Computed values

We ran DFT-LDA on barium indate (Ba$_2$In$_2$O$_5$) (space group P4/mmm) and found that its elastic stiffness c33 is 137.7 GPa, its elastic stiffness c44 is 38.74 GPa and its Hill-averaged Poisson ratio is 0.366.
Measurements on unstrained NbRh3 (Pm-3m) find a volume of 14.34 Å³/atom (diffraction). When L12 NbRh$_3$ ((110) in-plane biaxial strain of -3%) is calculated with r²SCAN-L, the volume per atom is 14.2 Å³ per atom.